First-principles data

(010) lutetium(III) telluride surface (space group #70), 11.9 Å film by HSE06 → theoretical band gap 1.6 eV
scandium oxyiodide (space group #12), ultrathin sheet, 2 layers by rVV10 → theoretical band gap 1.9 eV
ordered W<sub>0.5</sub>Mo<sub>0.5</sub>AlN<sub>2</sub> (space group #156) by PBEsol → theoretical band gap 0.0 eV
brookite titania by HSE06 → theoretical band gap 3.9 eV; vs measured: band gap 3.2 eV (brookite)
(100) Ir<sub>2</sub>Pt surface (space group #139), 9.6 Å film by HSEsol+SOC → theoretical band gap 0.0 eV
(0001) Ca<sub>3</sub>N<sub>3</sub>W surface (space group #176), 12.5 Å film by r²SCAN (remark: doubtful) → theoretical band gap 0.0 eV
MgLaRhGe2 (space group I-4m2), (100) surface, 8.3 Å film by EV93 → theoretical band gap 0.0 eV
(111) BRh<sub>6</sub>Ti<sub>2</sub> surface (space group #225), 9.0 Å film by HSE06 → theoretical band gap 0.0 eV
Hf<sub>2</sub>S<sub>5</sub>TaTe (space group #8), ultrathin sheet, 2 layers by HSEsol → theoretical band gap 0.0 eV
MgHfAs2, (11-20) film, about 8 Å thick (on the ordered crystal's own axes), with Bi for the outermost As by HSE06 → theoretical band gap 0.0 eV
(100) Cd<sub>2</sub>HgS<sub>2</sub>Te surface (space group #119), 10.8 Å film by vdW-DF3-opt1 → theoretical band gap 0.6 eV
plutonium tribromide (space group #63), ultrathin sheet, 1 layer by HSE06+D3(BJ) (remark: doubtful) → theoretical band gap 2.7 eV
AlB2-type chromium diboride (space group #191) by BLYP → theoretical band gap 0.0 eV; vs measured: band gap 0 eV (a metal, no gap)
KMnF3 (space group P21/m) by PBEsol+DMFT (remark: not the ground state) → theoretical band gap 6.0 eV
(110) Co<sub>4</sub>CuPt<sub>5</sub> surface (space group #123), 7.6 Å film by r²SCAN+rVV10 → theoretical band gap 0.0 eV
Ba2IrO4 (space group I4/mmm), (100) surface, 4.0 Å film by HSE03 → theoretical band gap 0.0 eV; vs measured: Ba2IrO4 (I4/mmm): band gap 0.11 eV (film, 295 K, optical absorption edge)